Compound	Symmetry	System	Theory	Remark	Result	measured
cubic BeCu<sub>3</sub>Te<sub>4</sub>	P-43m	-	r²SCAN	-	bulk modulus B<sub>0</sub> 61 GPa	-
HfTi2Zn2Al2	C2/m	+1.5% biaxial strain in the (001) plane	HSE	-	calculated band gap E<sub>g</sub> 0.00 eV	-
triclinic AuClI<sub>2</sub>Rb<sub>4</sub>	P-1	-	r²SCAN	-	electron band mass 0.80 mₑ	-
triclinic O<sub>2</sub>Si	P1	-	HSE	doubtful	hole conductivity effective mass (directional harmonic mean) 4.435 mₑ	-
orthorhombic CaF<sub>4</sub>H<sub>2</sub>	Fddd	-	HSE	-	ΔE<sub>f</sub> -2.74 eV/atom	-
tetragonal Cu<sub>8</sub>Ge	I4/mmm	-0.5% isotropic strain within the (001) plane	GGA-PBEsol	-	volume per atom 11.8 Å³ per atom	-
monoclinic ordered MgSn<sub>0.5</sub>Ge<sub>0.5</sub>O<sub>2</sub>	Cm	-	GGA-PBEsol	-	hole conductivity effective mass (directional harmonic mean) 0.640 mₑ	-
monoclinic F<sub>4</sub>V	P2<sub>1</sub>/c	↑↓↑↓ spin stacking of (001) planes	r²SCAN+D3(BJ)	-	volume per atom 12.2 Å³ per atom	F4V (P21/c): volume 12.83 Å³/atom (diffraction)
tetragonal CuMnZr<sub>2</sub>	P4/mmm	P4/mmm atomic arrangement with 67% mixed pairs	GGA-PBEsol	-	electronic density of states near the Fermi level (within about 0.4 eV) 0.977 states/eV per atom; relative energy vs. the P4/mmm ordering with 33% heteroatomic pairs 36.45 meV per atom	-
tetragonal CuGaMg<sub>4</sub>	I422	at 6 gigapascals	SCAN	-	electronic density of states near the Fermi level (within about 0.2 eV) 0.335 states/eV per atom	-
orthorhombic Co<sub>3</sub>Fe<sub>2</sub>NiPt<sub>2</sub>	Pmm2	-	DFT-LDA	-	total magnetic moment per atom 1.51 μ_B/atom	-
monoclinic C<sub>8</sub>H<sub>18</sub>N<sub>2</sub>O<sub>4</sub>	C2/m	-	HSE06+D3(BJ)	without LO-TO splitting	highest Γ-point phonon frequency 3170 1/cm	-
HfZrGe2As2	P4mm	-	OFR2	-	electronic density of states near the Fermi level (within about 0.2 eV) 0.336 states/eV per atom	-
trigonal AgF<sub>6</sub>KPt	P312	-1% isotropic strain within the (0001) plane	r²SCAN	-	unit cell dimension a 5.950 Å; c 5.126 Å; crystal density 4.819 g/cm3; mean nearest-neighbor separation 2.085 Å; smallest first-neighbour distance of potassium 2.647 Å; distance from K to its farthest first-shell neighbor 2.647 Å	-
cubic GeH<sub>6</sub>Hg	Fm-3m	-	WC	-	ΔE<sub>f</sub> 0.26 eV/atom	-
tetragonal ClNdO<sub>4</sub>Y<sub>2</sub>	P4/mmm	-	sX-LDA	-	calculated band gap E<sub>g</sub> 2.47 eV	-
trigonal CHfNW	P3m1	-	MACE-MPA-0 (machine-learned potential)	without LO-TO splitting	highest Γ-point phonon frequency 511 1/cm	-
MgSn5O6	P4mm	-2% biaxial strain in the (001) plane	r²SCAN+D3(BJ)	-	volume per atom 16.9 Å³ per atom	-
CsLaZnF6	P312	-	MGGAC	-	electron band mass 0.66 mₑ	-
tetragonal FeGa<sub>5</sub>Nb	P4/mmm	-	GGA-PBEsol	-	R at 589 nm 50.65 %; index of refraction at 589 nm 3.062; extinction coefficient k at 589 nm 2.884; index of refraction at 193 nm 1.226; extinction coefficient k at 193 nm 3.080	-
tetragonal Fe<sub>3</sub>Ta<sub>2</sub>Zr	P4/mmm	ferromagnetic configuration	TM	-	total magnetic moment per atom 0.34 μ_B/atom	-
tetragonal Hf<sub>3</sub>Te<sub>2</sub>	I4/mmm	uniaxial [100] strain of +2.25%, laterally clamped	r²SCAN+D3(BJ)	-	mean nearest-neighbor separation 2.947 Å; smallest first-neighbour distance of tellurium 2.933 Å; distance from Te to its farthest first-shell neighbor 3.004 Å	-
tetragonal Ca<sub>2</sub>MnMoO<sub>6</sub>	I4/m	-	GGA-PBEsol	doubtful	volume per atom 10.9 Å³ per atom	-
orthorhombic ordered Hf<sub>0.5</sub>Zr<sub>0.5</sub>OSe	Pmm2	-	DFT-LDA	-	calculated min. direct gap 0.634 eV	-